DFT results

Q: What does DFT (PBEsol) give for In2PbBr2I2 in C2/m (+2.4% biaxial strain in the (100) plane) (remark: without LO-TO splitting)?
A: The top optical phonon is 112 cm⁻¹.

Task: estimate the TM result for Cd5MgSTe5 in P3m1, No. 156.
Answer: hole mass (harmonic mean over directions) 0.279 m_e

Task: estimate the DFT (r2SCAN) result for ordered Mg0.5Zn0.5O in P3m1, No. 156 (+4.5% uniaxial strain along [0001]).
Answer: energy relative to the unstrained cell 9.722 meV/atom and uniaxial stress, positive in tension 6.472 GPa

Q: What does DFT (r2SCAN) give for ordered Rb0.5K0.5SbS2 in C2, No. 5 (+0.8% biaxial strain in the (001) plane)?
A: The lowest optical phonon at the zone centre (negative if imaginary) is 40.19 cm⁻¹.

Measurements on Bi2Te2Se (R-3m) find a highest zone-centre phonon of 155 cm⁻¹ (at 10 K, by Raman scattering, on a single crystal).
Q: What does rev-vdW-DF2 give for tetradymite-type Bi2Te2Se in R-3m, No. 166 (+5.4% shear strain between [11-20] and [1-100]) (remark: without LO-TO splitting)?
A: The top optical phonon is 145 cm⁻¹.

Q: What does rVV10 give for SnZr3SSe7 in P3m1, No. 156 (remark: doubtful: two programs disagree under rVV10)?
A: The hole mass (harmonic mean over directions) is 0.534 m_e.

Task: estimate the rVV10 result for ordered W0.25Mo0.75S0.25Se1.75 in P3m1, No. 156.
Answer: energy of formation -0.6 eV per atom

As measured, unstrained InSe (R3m) has a thermal conductivity of 0.76 W/(m K) (along c, 295 K, time-domain thermoreflectance). As measured, unstrained InSe (γ, R3m) has a thermal conductivity of 8.5 W/(m K) (in the basal plane).
Task: estimate the rev-vdW-DF2 result for gamma-InSe in R3m (-1% biaxial strain in the (0001) plane).
Answer: lowest optical phonon at the zone centre (negative if imaginary) 37.35 cm⁻¹, mean lattice thermal conductivity at 300 K 6.743 W/(m K), lattice thermal conductivity across the c axis at 300 K 9.401 W/(m K), lattice thermal conductivity along the c axis at 300 K 1.427 W/(m K) and mean lattice thermal conductivity at 300 K with a single isotope of each element 6.870 W/(m K)

Task: estimate the DFT (r2SCAN) result for Sc2O2Se in P-3m1, No. 164.
Answer: lowest optical phonon at the zone centre (negative if imaginary) 149.8 cm⁻¹

Task: estimate the DFT (PBEsol) result for Li2TlAsI6 in R-3 (remark: without LO-TO splitting).
Answer: top optical phonon 250 cm⁻¹

Task: estimate the HISS+SOC result for BaMgOS in P6_3mc, No. 186.
Answer: computed smallest direct gap 5.285 eV

Q: What does AM05 give for Sn3Ge8C in P3m1, No. 156?
A: The energy of formation is 0.3 eV per atom.

Task: estimate the DFT (PBEsol) result for RbZnScBr6 in P312.
Answer: static permittivity 9

Q: What does DFT (PBEsol) give for Cs2NaAlBr3F3 in Fmm2, No. 42?
A: The mean electronic relative permittivity is 2.707 and the long-wavelength refractive index (mean over directions) is 1.645.

Task: estimate the hybrid DFT (HSE06) result for GaAl2Sb3 in Cmc21.
Answer: computed smallest direct gap 1.223 eV

Q: What does hybrid DFT (HSE06) give for Ba2YZrO6 in C2/m (-1.2% biaxial strain in the (001) plane)?
A: The volume is 16 Å³ per atom.